{"formula": "Li2Si", "sg": "R-3m", "xc": "PBE", "magnetic moment [μB per atom]": 0.0}
{"formula": "Co5O8", "sg": "F-43m", "xc": "r²SCAN", "volume [Å³ per atom]": 10}
{"formula": "orthorhombic Ca2LaAu", "sg": "Pmn21, No. 31", "xc": "r²SCAN", "formation energy [eV per atom]": -0.5}
{"formula": "monoclinic PdSnF8", "sg": "C2, No. 5", "xc": "r²SCAN", "volume [Å³ per atom]": 13}
{"formula": "orthorhombic PdGeO3", "sg": "Pmma, No. 51", "xc": "HSE06", "computed band gap [eV]": 2.8}
{"formula": "rhombohedral KCaF3", "sg": "R3c, No. 161", "xc": "r2SCAN+rVV10", "formation energy [eV per atom]": -3.7}
{"formula": "triclinic ScTi5Cl12", "sg": "P1, No. 1", "xc": "r2SCAN+U+rVV10", "remark": "the magnetic order is undecided", "magnetic moment [μB per atom]": 0.1}
{"formula": "cubic Tl3TaSe4", "sg": "I-43m, No. 217", "xc": "PBEsol, quasi-harmonic to first order", "mean linear thermal expansion at 300 K by PBEsol [10⁻⁶/K]": 26.4, "mean Grüneisen parameter at 300 K by PBEsol": 1.42, "thermal pressure coefficient at 300 K by PBEsol [MPa/K]": 1.91}
{"formula": "CsZnH3", "sg": "P63/mmc", "xc": "HSE06", "computed least direct gap [eV]": 2.81}
{"formula": "ZrTiN2Cl2", "sg": "Pmm2", "xc": "r2SCAN+rVV10", "density [g/cm³]": 3.63, "energy above competing phases [meV/atom]": 68, "cohesive energy [eV/atom]": 5.82}
{"formula": "orthorhombic Li2TiCl4", "sg": "Imma, No. 74", "xc": "r²SCAN", "largest atomic moment [μB]": 1.51, "magnetisation [T]": 0.00, "lead of parallel spins over the best other order [meV per magnetic atom]": -53}
{"formula": "cubic TaFeCoSi", "sg": "F-43m, No. 216", "xc": "r²SCAN", "magnetic moment [μB per atom]": 0.5}
{"formula": "Li4AgI5", "sg": "I-4", "xc": "HSEsol", "magnetic moment [μB per atom]": 0.0}
{"formula": "tetragonal FeF4", "sg": "I4/m, No. 87", "xc": "r2SCAN+U", "formation energy [eV per atom]": -2.1}
{"formula": "hexagonal Li3Eu3SbAs2", "sg": "P-62m, No. 189", "xc": "PBE", "density [g/cm³]": 5.87, "energy above competing phases [meV/atom]": 1, "cohesive energy [eV/atom]": 3.16, "states at Fermi level [per eV per atom]": 0.15}
{"formula": "rhombohedral Ti4H5", "sg": "R-3m, No. 166", "xc": "r²SCAN", "formation energy [eV per atom]": -0.4}
{"formula": "orthorhombic MgIrGa", "sg": "Fdd2, No. 43", "xc": "r²SCAN", "volume [Å³ per atom]": 15}
{"formula": "rhombohedral TmBO3", "sg": "R-3c, No. 167", "xc": "PBE", "volume [Å³ per atom]": 12, "measured": "TmBO3 (P63/mcm): volume = 10.88 Å³/atom (diffraction)"}
{"formula": "orthorhombic Sr2Mn2O5", "sg": "Pbam, No. 55", "xc": "r2SCAN+U", "largest atomic moment [μB]": 3.19, "magnetisation [T]": 0.00, "lead of parallel spins over the best other order [meV per magnetic atom]": -44, "measured": "ordered moment = 3.44 μB (for Mn, at 20 K, by neutron diffraction, on a powder)"}
{"formula": "Ti2SnSb", "sg": "P-6m2", "xc": "r²SCAN", "formation energy [eV per atom]": -0.4}
{"formula": "trigonal RbY2SbS5", "sg": "P3, No. 143", "xc": "r2SCAN+rVV10", "volume [Å³ per atom]": 26}
{"formula": "kyawthuite (BiSbO4)", "xc": "r2SCAN+rVV10", "static dielectric constant": 20, "measured": "static permittivity = 19.3 (powder, microwave dielectric measurement)"}
{"formula": "monoclinic LuHfTaO6", "sg": "Cm, No. 8", "xc": "r2SCANh", "volume [Å³ per atom]": 12}
{"formula": "monoclinic PdRhTe2I2", "sg": "C2/m, No. 12", "xc": "r2SCAN+rVV10", "density [g/cm³]": 6.80, "energy above competing phases [meV/atom]": 19, "cohesive energy [eV/atom]": 3.40}